SOGGA11 run on B20 RuSi, -0.5% [110] uniaxial strain (remark: without LO-TO splitting) finished: highest zone-center phonon = 438 cm-1
DFT (PBEsol) run on Al2 Se4 Zn1 (space group P-42m, No. 111), +0.75% [110] uniaxial strain (remark: without LO-TO splitting) finished: highest zone-center phonon = 400 cm-1
DFT (PBEsol) run on Ge5 Sn3 (space group R3m, No. 160) (remark: without LO-TO splitting) finished: highest zone-center phonon = 252 cm-1
hybrid DFT (HSE06) run on Cu2 Ga2 Sc1 Y1 (space group P-3m1, No. 164), at 6 gigapascals (remark: without LO-TO splitting) finished: highest zone-center phonon = 257 cm-1
PET-OMat-S+D3(BJ) (machine-learned potential) run on Mg3 O8 Sn2 Zn1 (space group P-3m1, No. 164) (remark: without LO-TO splitting) finished: highest zone-center phonon = 715 cm-1
PET-OMAD-S (machine-learned potential) run on Cd3 Hg4 Mg4 Zn1 (space group P-43m, No. 215), keeping the Mg4ZnCd3In4 lattice (remark: without LO-TO splitting) finished: highest zone-center phonon = 200 cm-1
DFT (r2SCAN) run on In3AlSbAs3 (space group Amm2) (remark: without LO-TO splitting) finished: highest zone-center phonon = 335 cm-1
DFT (r2SCAN) run on CaAg2Se2 (space group P-3m1) (remark: without LO-TO splitting) finished: highest zone-center phonon = 190 cm-1
DFT (r2SCAN) run on tetragonal BaO2 (space group I4/mmm, No. 139), +1.5% shear, axes [001] and [110] (remark: without LO-TO splitting) finished: highest zone-center phonon = 911 cm-1 [experimental value: unstrained BaO2 (I4/mmm): highest zone-centre phonon 843 cm⁻¹ (powder, Raman)]
DFT (PBEsol) run on S2 Se3 Te2 Zn7 (space group R3m, No. 160) (remark: without LO-TO splitting) finished: highest zone-center phonon = 323 cm-1
DFT (r2SCAN) run on Tl2Se (space group P-3m1) (remark: without LO-TO splitting) finished: highest zone-center phonon = 105 cm-1
DFT (r2SCAN) run on Ag1 Mg1 O6 Se2 (space group C2/m, No. 12) (remark: without LO-TO splitting) finished: highest zone-center phonon = 920 cm-1
DFT (PBEsol) run on CrB-type YGe (remark: without LO-TO splitting) finished: highest zone-center phonon = 212 cm-1
DFT (PBEsol) run on S1 Te3 Zn4 (space group C2/m, No. 12) (remark: without LO-TO splitting) finished: highest zone-center phonon = 193 cm-1
PET-OMAD-S (machine-learned potential) run on MgNb2Ni3 (space group P4/mmm), +0.8% biaxial strain in the (001) plane (remark: without LO-TO splitting) finished: highest zone-center phonon = 277 cm-1
optB88-vdW run on Al1 Ga2 In1 Sb4 (space group P-42m, No. 111), +2% biaxial strain parallel to (001), zero out-of-plane strain (remark: without LO-TO splitting) finished: highest zone-center phonon = 273 cm-1